## tetragonal La2PtCuN [P4/mmm]
HSE06 results
calculated bandgap energy: 0.00 eV

## orthorhombic FeMg2 [Cmcm]
SevenNet-0 (machine-learned potential) results
enthalpy of formation: 0.23 eV/atom

## cubic BaO2 (barium peroxide) [Fm-3m]
PBEsol results
remark: doubtful: a missing or small moment may come from starting with too little spin, or none
enthalpy of formation: -1.15 eV/atom
observed: BaO2 (I4/mmm): formation enthalpy -628 kJ/mol

## chalcopyrite CdGeP2 [I-42d], -3% biaxial strain in the (110) plane, other dimensions held
PBEsol results
lowest q = 0 optical phonon frequency ν_opt (minus sign if imaginary): 49.84 1/cm

## trigonal ordered Ba0.5Ca0.5ZnPb [P-3m1]
PBEsol results
density of states N(E) averaged over approximately EF ± 0.2 eV: 0.242 states/eV per atom

## tetragonal Mn2Mo [I4/mmm]
r2SCAN results
remark: doubtful
net magnetization: 1.66 μB/atom

## orthorhombic ordered HgS0.5Se0.25Te0.25 [Amm2]
r2SCAN results
density: 7.635 g/cm³
⟨dNN⟩: 2.625 Å
unit cell dimension a: 4.353 Å
lattice constant b: 8.710 Å
cell parameter along the c axis: 12.31 Å
average distance from the Hg site to its 4 nearest neighbors: 2.669 Å

## monoclinic Ba2LaTaO6 [C2/m], biaxial ε∥ = -2%, (001) plane
MN12-SX results
calculated minimum direct band gap: 5.328 eV

## orthorhombic NbTi [Cmmm]
r2SCAN+rVV10 results
density of states N(E) averaged over approximately EF ± 0.2 eV: 1.592 states/eV per atom
mean Fermi speed: 3.694 10⁵ m/s

## orthorhombic TiTaNbAl9 [Fmm2]
r2SCAN+SOC results
density of states N(E) averaged over approximately EF ± 0.4 eV: 0.258 states/eV per atom

## Mg4ZnS2Se3 [Imm2], +0.75% biaxial strain in the (001) plane
LDA results
calculated minimum direct band gap: 2.182 eV

## tetragonal BeCdGeO4 [I-4]
HSE06 results
volume per atom: 12.1 A^3/atom

## cubic Ta3Sn [Pm-3n], uniaxial strain ε = -0.5% along [111]
r2SCAN results
remark: doubtful: the k-mesh, or the interpolation on it, may be too coarse
mean transverse normal strain: 0.257 %

## tetradymite-type Bi2Se2Te, P = 3 GPa
MN12-L results
calculated minimum direct band gap: 0.910 eV
observed: Bi2Se2Te (alloy, R-3m) at ambient pressure: band gap 0.25 eV (ARPES at 10-80 K)

## tetragonal Cs5AgO2Te [P4/mmm]
PBEsol results
remark: doubtful
static dielectric constant κ: 11.1

## rhombohedral Sr4MgSe5 [R-3m], keeping the Ca4MgSe5 lattice
r2SCAN results
calculated bandgap energy: 2.22 eV

## monoclinic ordered Al2As0.5Sb0.5Bi [P2/m]
rev-vdW-DF2 results
remark: doubtful: it includes the strain energy of another functional's geometry
enthalpy of formation: 0.03 eV/atom

## Fe4Pd5 [I4/mmm]
rVV10 results
density of states N(E) averaged over approximately EF ± 0.2 eV: 1.028 states/eV per atom
spin polarization ratio near the Fermi energy: -62.97 %
maximum local spin moment: 2.829 μ_B

## hexagonal TiNiGe [P-62m], keeping the TiPdGe lattice
PBEsol results
remark: doubtful
bulk resistivity at room temperature: 263.6 μΩ cm

## cubic ordered Mg0.5Zn0.5KF3 [Fm-3m]
RPA@r2SCAN results
enthalpy of formation: -3.19 eV/atom

## monoclinic ordered CuIn0.5Ga0.5Se1.5S0.5 [Cm]
r2SCAN results
volume per atom: 22.3 A^3/atom

## rhombohedral ZnCrF6 [R-3]
GAM results
net magnetization: 0.25 μB/atom

## theta-tantalum nitride, biaxial ε∥ = -0.75%, (10-10) plane
r2SCAN+SOC results
density of states N(E) averaged over approximately EF ± 0.2 eV: 0.025 states/eV per atom
E_strained − E_unstrained: 3.177 meV atom⁻¹
mean in-plane stress σ∥ (positive = tensile): -6.417 GPa

## VTa2NbC4 [Pmmm]
PET-OMAD-S (machine-learned potential) results
volume per atom: 10.5 A^3/atom